Simulation summary

We ran HSE06@PBE on Ga2AlSb3 in P3m1 and found that its computed band gap is 0.90 eV.
We ran LDA on Ga3B3N5Sb in P3m1 and found that its computed band gap is 0.00 eV.
We ran PBEsol on KYSi2O6 in I-42m and found that its formation energy is -2.69 eV per atom.
When AgCoO2 in P4/mmm is calculated with MACE-MPA-0 (machine-learned potential) (remark: not the ground state; doubtful: it relaxed to a cell whose proportions differ from the given one's by over 8%), the volume is 11.3 Å³ per atom.
We ran PBE+rVV10L on monoclinic hafnium dioxide (remark: doubtful: it includes the strain energy of another functional's geometry) and found that its energy relative to the Pca21 structure is -20.67 meV/atom.
When LiNi2Si in P63/mmc is calculated with PBEsol, the formation energy is -0.35 eV per atom.
When SrPbTi2O6 in P4mm (P4mm order with 33% unlike pairs) is calculated with PBEsol, the density is 6.725 g/cm³ and the mean distance to the nearest neighbour is 2.048 Å.
When Cd5S2Se3 in I-4m2 is calculated with PBE, the volume is 28.3 Å³ per atom.
When Cu2SSe in P3m1 is calculated with PBEsol, the lattice constant a is 3.825 Å, the lattice constant c is 16.80 Å, the density is 5.572 g/cm³ and the mean distance to the nearest neighbour is 2.265 Å.
When Al4PAs3 in Pm is calculated with PBEsol, the computed band gap is 1.55 eV.
We ran PBE on CuAl in R-3m and found that its computed band gap is 0.00 eV. When CuAl (body-centered orthorhombic) is measured, the band gap is 0 eV (metallic, no gap).
When SnHgSe2 in P-4m2 is calculated with PET-OMAD-S (machine-learned potential) (remark: without LO-TO splitting), the highest zone-center phonon is 151 cm⁻¹.
We ran MACE-MPA-0 (machine-learned potential) on calcite-type nickel(II) carbonate and found that its volume is 9.2 Å³ per atom. As measured, it has a volume of 9.05 Å³/atom (diffraction).
When HfTe5 in Cmcm (-1% biaxial strain in the (010) plane) is calculated with SevenNet-0+D3(BJ) (machine-learned potential), the volume is 31.1 Å³ per atom. In the lab, unstrained HfTe5 (Cmcm) shows a volume of 32.95 Å³/atom (diffraction).
We ran MACE-MPA-0 (machine-learned potential) on CoAg3 in P-6m2 and found that its volume is 16.4 Å³ per atom.
We ran MACE-MPA-0 (machine-learned potential) on ZnPbPAs in P3m1 and found that its volume is 26.3 Å³ per atom.
We ran PET-MAD-S 1.6 (machine-learned potential) on VTaSi2 in Cmmm (remark: without LO-TO splitting) and found that its highest zone-center phonon is 399 cm⁻¹.
When Re2N in P63/mmc is calculated with rVV10, the density of states within about 0.2 eV of the Fermi level is 0.378 states/eV per atom.
When Y2HfTiO7 in Cm is calculated with PBE, the electron effective mass is 2.39 electron masses.
We ran PBEsol on Li2TaNbO6 in C2 (+2% isotropic strain within the (100) plane) (remark: doubtful) and found that its electron effective mass is 3.33 electron masses.
When SiGe in Imm2 (-2.25% equibiaxial strain in (100), other strain components zero) is calculated with GFN1-xTB (tight binding), the lowest optical phonon at the zone centre (negative if imaginary) is 73.01 cm⁻¹.
When CrTiCN in Cm is calculated with LDA (remark: doubtful: it includes the strain energy of another functional's geometry), the formation energy is -0.91 eV per atom.
We ran MACE-MPA-0+D3(BJ) (machine-learned potential) on Ga4AlSb5 in I-4m2 and found that its formation energy is -0.11 eV per atom.
When ZrTi3O8 in C222 ([001] axis strained uniaxially by -1.6%) is calculated with PET-OMat-S (machine-learned potential), the volume is 12.4 Å³ per atom.